DFT results

Formula & Symmetry & Case & Functional & Remark & Result & observed \\
\hline
SnGe2SiO8 & C2/m & neutral O self-interstitial, vs. pure elements, 36 atoms/cell & PBE & doubtful: it includes the strain energy of another functional's geometry & E_f 2.7 eV & - \\
HfNi4As2 & - & (001) film, thickness t ≈ 8 Å (ordered-cell indices), Pt substitution at the outermost Ni sites & revPBE & - & work function φ 4.7 eV & - \\
In2AlN2P & Cm & - & WC & - & computed bandgap 0.0 eV & - \\
InGaAlP3 (1 1 0) surface & C2221 & t_film = 5.3 Å & HSE06@PBE & - & computed bandgap 1.7 eV & - \\
SrCaC2O6 & Pmc21 & - & PBE & - & computed largest Eg near the Fermi energy 4.835 eV; computed highest occupied to lowest unoccupied eigenvalue gap 4.835 eV & - \\
cubic Laves phase Mg2Pr & - & - & r2SCAN & - & N(E) within ~0.4 eV of EF 1.660 states/eV per atom; degree of spin polarisation around EF 55.68 %; largest atomic spin magnetic moment 2.222 Bohr magnetons & ordered moment 2 μB (for Pr, neutron powder diffraction) \\
AuCu3-type ScIn3 (1 1 1) surface & - & t_film = 5.1 Å & MACE-MPA-0 (machine-learned potential) & - & surface formation energy 0.6 J/m^2 & - \\
RuCoSi2 & P21 & - & PET-OMat-S (machine-learned potential) & - & enthalpy of formation -0.6 eV/atom & - \\
In3Al3Ga2As8 & Pm & - & HSE03 & - & computed bandgap 1.5 eV & - \\
CsCl-type TiOs & - & neutral vacancy on the Ti sublattice, 32-atom supercell & PBEsol & - & average outward displacement of the defect's nearest neighbors 0.011 angstrom; largest displacement of a host atom 0.068 angstrom & - \\
beta-silicon nitride (0001) surface & - & t_film = 7.3 Å & r2SCAN+D4 & - & computed minimum direct band gap 2.409 eV & bulk Si3N4 (c (cubic), Fd-3m): band gap 4.8 eV \\
Ti3MoSi4 & Pm & Si-site Sn (site 4 of 4), x_Sn = 6.25% & PBEsol & - & lattice parameter a 4.967 angstrom; lattice constant b 3.686 angstrom; cell length c 6.389 angstrom; average distance from the impurity site to the 9 nearest atoms 2.686 angstrom; relative change in volume per atom 2.331 % & - \\
SrMgO2 (0 0 1) surface & Pnma & t_film = 5.4 Å & SevenNet-l3i5 (machine-learned potential) & - & surface formation energy 1.0 J/m^2 & - \\
RuNiAl2 (1 1 0) surface & P4/mmm & t_film = 6.3 Å & r2SCAN & - & surface formation energy 2.1 J/m^2 & - \\
C15 HfW2 & Fd-3m & Hf-site Y, substitution level 1/8 & LDA & - & N(E) within ~0.4 eV of EF 0.531 states/eV per atom & - \\
rock-salt CaSe & Fm-3m & (001) surface, 11.8 Å film & PBE & - & electron affinity χ 2.6 eV & CaSe (Fm-3m): electron affinity 2.32 eV (temperature dependence of conductivity and thermionic emission) \\